First-principles data

At the PBEsol level, SiGe7 (space group P-43m) (-2% biaxial strain in the (110) plane) shows a ΔE vs. the undeformed cell of 9.629 meV atom⁻¹ and an average in-plane stress (tensile positive) of -3.460 GPa.
According to PBE, SnSe2 (space group P42/mnm) has a cell volume per atom of 29.7 Å^3/atom. Experimentally, SnSe2 (P-3m1) has a volume of 25.64 Å³/atom (diffraction).